We ran LAK on La2PtCuGe2 in P-6m2 and found that its atomic volume is 23.6 Å^3/atom.

We ran LDA on the Cr-Co compound Cr2Co in Fd-3m (biaxial ε_∥ = -1.5%, (111) plane) and found that its calculated band gap is 0.00 eV.

When La2OTe2 in Ibam is calculated with r2SCAN+D3(BJ) (remark: doubtful), the ⟨ε_∞⟩ is 7.792 and the directionally averaged long-wavelength refractive index is 2.791.

In experiments on GaAs (F-43m), the band gap is 1.42 eV (300 K, bulk). We ran HSE on gallium(III) arsenide (GaAs) in P42/mnm and found that its calculated minimum direct band gap is 1.426 eV.

When the vanadium nickel carbide VNiC in P-62m is calculated with GGA-PBEsol (remark: without LO-TO splitting), the highest Γ-point phonon frequency is 557 cm-1.

When the magnesium zinc oxide Mg2ZnO3 in Cc is calculated with r²SCAN, the static relative permittivity is 6.5.

When Ge2Si7C in R3m is calculated with LDA, the DOS near E_F (about ±0.2 eV) is 0.075 states/eV per atom.

When Na2PtS2 in Immm is calculated with WC, the atomic volume is 20.0 Å^3/atom.

We ran HSEsol on ordered Ba0.75Sr0.25Mg in Im-3m and found that its atomic volume is 39.5 Å^3/atom.

We ran SevenNet-0 (machine-learned potential) on the scandium zirconium sulfide ScZrS in P4/nmm and found that its enthalpy of formation is -1.27 eV per atom.

We ran BLYP on the zirconium carbide Zr3C2 in R-3c and found that its enthalpy of formation is -0.73 eV per atom.

We ran r²SCAN on ScHOSe in P21/m and found that its atomic volume is 14.3 Å^3/atom.

When Al2Ga3N3Sb2 in R3m is calculated with r²SCAN, the mass density is 5.272 g/cm³, the mean nearest-neighbour (NN) spacing is 2.072 Å, the lattice parameter a is 3.139 Å, the lattice parameter c is 60.77 Å and the mean distance between the antimony site and the 4 closest atoms is 3.028 Å.

We ran HSE on the Ta-Al compound TaAl2 in P4/mmm (remark: doubtful: it includes the strain energy of another functional's geometry) and found that its enthalpy of formation is 0.01 eV per atom.

When the Hf-Ru compound Hf2Ru in I4/mmm is calculated with optB88-vdW (remark: doubtful: it includes the strain energy of another functional's geometry), the enthalpy of formation is -0.52 eV per atom.

We ran SCAN+rVV10 on CoPt2NiSi2 in R3m (+1.5% biaxial strain in the (0001) plane) and found that its atomic volume is 13.3 Å^3/atom.

We ran GGA-PBEsol on the Sr-Pd compound Sr2Pd in I4/mmm (remark: doubtful) and found that its DOS near E_F (about ±0.2 eV) is 0.613 states/eV per atom and its mean Fermi velocity ⟨v_F⟩ is 3.811 10⁵ m/s.

When ordered ZnS0.25Se0.25Te0.5 in P3m1 is calculated with r²SCAN, the lowest optical phonon frequency at Γ (imaginary shown as negative) is 36.90 cm-1, the average lattice thermal conductivity at room temperature is 7.816 W/(m K), the κ_lat ⊥ c at room temperature is 8.409 W/(m K), the lattice thermal conductivity κ_L along c at room temperature is 6.630 W/(m K) and the isotropic average of the lattice thermal conductivity tensor at room temperature in the absence of isotopic disorder is 8.042 W/(m K).

We ran MACE-MPA-0 (machine-learned potential) on cubic perovskite HfO3Sn and found that its enthalpy of formation is -2.59 eV per atom.

Experimentally, B3Ca4LaO10 (Cm) at ambient pressure has a static permittivity of 9.87 (along a, free permittivity ε11). We ran r²SCAN on B3Ca4LaO10 in Cm (pressure: 7.5 GPa) and found that its static relative permittivity is 9.9.

We ran LDA on LaYMn2Co2P4 in C222 and found that its enthalpy of formation is -1.11 eV per atom.

When BiIn2O8Sb in Immm is calculated with TPSS (remark: doubtful: it includes the strain energy of another functional's geometry), the enthalpy of formation is -1.35 eV per atom.

We ran LDA on ordered Ta0.25Nb0.75As in C2 and found that its atomic volume is 16.9 Å^3/atom.

We ran r²SCAN on Al2BGa2N5 in Imm2 (remark: without LO-TO splitting) and found that its highest Γ-point phonon frequency is 971 cm-1.